Calculated properties

Compound & Space group & Case & Method & Remark & Result & experiment \\
\hline
CuAl$_{3}$ & Pm$\bar{3}$m & - & PET-MAD-S 1.6 (machine-learned potential) & - & bulk modulus 100 GPa & - \\
Ga$_{4}$NPSb$_{2}$ & R3m & - & PET-OMat-S (machine-learned potential) & without LO-TO splitting & maximum zone-center phonon frequency (no LO-TO splitting) 559 cm^-1 & - \\
CoZn3V8O16 & P1 & - & PBE+U & - & largest single-site spin moment (m$_{max}$) 2.660 μ_B & - \\
CdHg$_{2}$ZnS$_{4}$ & Amm2 & - & DFT (PBEsol) & - & a 4.047 Å; cell parameter along the b axis 8.130 Å; c 11.49 Å; calculated density 6.211 g cm⁻³; ⟨d$_{NN}$⟩ 2.430 Å; shortest S–neighbor distance in the first coordination shell 2.343 Å & - \\
W$_{4}$S$_{5}$Se$_{3}$ & Pm & ordered, space group Pm, 25% unlike pairs & PBE+D3(BJ) & - & calculated density 8.550 g cm⁻³; ⟨d$_{NN}$⟩ 2.439 Å; a 5.540 Å; cell parameter along the b axis 3.200 Å; c 12.40 Å; lattice parameter β (conventional cell) 90.02 deg & - \\
TaVN$_{2}$ & P$\bar{6}$m2 & - & r2SCAN meta-GGA & without LO-TO splitting & maximum zone-center phonon frequency (no LO-TO splitting) 653 cm^-1 & - \\
ZrTaSi$_{4}$ & F222 & - & DFT (PBEsol) & - & heat of formation -0.62 eV per atom & - \\
Cs2WBr3I3 & #160 & - & LAK & doubtful: it includes the strain energy of another functional's geometry & heat of formation -1.16 eV per atom & - \\
La$_{2}$SbF$_{2}$Cl & P4mm & - & DFT (PBE) & doubtful: the gap is so narrow that the bands may be inverted & directionally averaged hole effective mass (harmonic mean) 0.233 m0 & - \\
indium monosulfide (InS) & P6$_{3}$mc & - & DFT (PBE) & - & volume per atom 29.1 Å³ per atom & InS (Pnnm): volume 23.29 Å³/atom (diffraction) \\
Al$_{4}$P$_{2}$AsSb & P$\bar{4}$2m & -3.6% strain applied along the [110] axis & GFN1-xTB (tight binding) & without LO-TO splitting & maximum zone-center phonon frequency (no LO-TO splitting) 409 cm^-1 & - \\
Hf$_{3}$ZrS$_{8}$ & P2/m & - & WC & doubtful & average electron effective mass 0.53 m0 & - \\
lutetium yttrium aluminum oxide (LuYAl2O6) & #44 & - & MACE-MPA-0+D3(BJ) (machine-learned potential) & - & heat of formation -3.57 eV per atom & - \\
ZrMnP & Pnma & - & DFT (PBE) & - & largest single-site spin moment (m$_{max}$) 2.030 μ_B & - \\
LaCrGe$_{3}$ & P6$_{3}$/mmc & +1.5% strain applied along the [11$\bar{2}$0] axis & r2SCAN meta-GGA & - & average DOS within approximately ±0.2 eV of the Fermi level 0.409 states/eV per atom; spin polarisation of the electronic states near the Fermi level 35.75 %; largest single-site spin moment (m$_{max}$) 2.393 μ_B & unstrained LaCrGe3 (hexagonal perovskite, P63/mmc): ordered moment 1.4 μB (for Cr, 5 K, neutron powder diffraction) \\
TiTa & Cmmm & +1.5% strain applied along the [100] axis & DFT (PBEsol) & - & average DOS within approximately ±0.2 eV of the Fermi level 1.763 states/eV per atom; average band velocity magnitude at E$_{F}$ 3.593 10⁵ m/s; energy relative to the unstrained structure 1.073 meV per atom; longitudinal stress in uniaxial tension (+) or compression (−) 1.175 GPa & - \\